Computed values

OFR2 run on alpha-Ti [P63/mmc] finished: average volume per atom = 17.0 Å3/atom; vs observed: volume = 17.66 Å³/atom (diffraction)
DFT (r2SCAN) run on cristobalite-like boron phosphate finished: average volume per atom = 10.5 Å3/atom; vs observed: volume = 10.38 Å³/atom (diffraction)
r2SCAN+rVV10 run on 1T-ZrS2 [P-3m1] finished: ω_max(Γ) with LO-TO splitting = 350 1/cm
SCAN run on CeOs4P12 [Im-3] finished: spin moment per Ce atom = 0.00 Bohr magnetons